Simulation summary

CaBePH (P3m1, No. 156) by HSE06 hybrid DFT => average volume per atom 13.5 Å^3/atom
CaZnGa4O8 (F-43m, No. 216) by GFN1-xTB (tight binding) => average volume per atom 11.5 Å^3/atom
TlIn3H4Se4 (P1) by rVV10 => average volume per atom 25.2 Å^3/atom
AlB5N6 (P3m1, No. 156), ε_biax = +1.5% in the (0001) plane by r2SCAN meta-GGA => average volume per atom 6.8 Å^3/atom
YGaAl2N4 (Pmm2, No. 25), +3.6% [010] uniaxial strain by MACE-MPA-0+D3(BJ) (machine-learned potential) => average volume per atom 12.3 Å^3/atom
K2TeSe3 (Cc, No. 9) by r2SCAN meta-GGA (remark: doubtful: it relaxed to a cell whose proportions differ from the given one's by over 8%) => average volume per atom 35.4 Å^3/atom
TaSi2C3 (P3m1), +2% uniaxial strain along [0001] by HSEsol => average volume per atom 11.6 Å^3/atom
Cs2SeI4 (I4/mmm), -3% biaxial strain in the (001) plane by r2SCAN meta-GGA => average volume per atom 50.9 Å^3/atom
gahnite (ZnAl2O4) by DFT-LDA => average volume per atom 9.2 Å^3/atom [lab value: volume 9.46 Å³/atom (diffraction)]
Ti2MnB2 (Cmmm) by r2SCAN meta-GGA => average volume per atom 10.4 Å^3/atom
In3AlP3As (Pmm2, No. 25) by r2SCAN+D3(BJ)-ATM => average volume per atom 24.7 Å^3/atom
Hg4ZnSSe4 (R3m, No. 160) by MACE-MPA-0 (machine-learned potential) => average volume per atom 28.7 Å^3/atom
TiO2-II by rigid-ion Morse (force field) => average volume per atom 10.4 Å^3/atom [lab value: TiO2 (P42/mnm): volume 10.40 Å³/atom (diffraction)]
ZrAuCu (P-6m2, No. 187) by r2SCAN meta-GGA => average volume per atom 16.9 Å^3/atom
TiSiC2 (P-4m2, No. 115), -1.5% [110] uniaxial strain by GGA-PBEsol => average volume per atom 11.6 Å^3/atom
SrCO3 (Imm2) by r2SCAN meta-GGA => average volume per atom 13.7 Å^3/atom [lab value: SrCO3 (Pnma): volume 12.76 Å³/atom (diffraction)]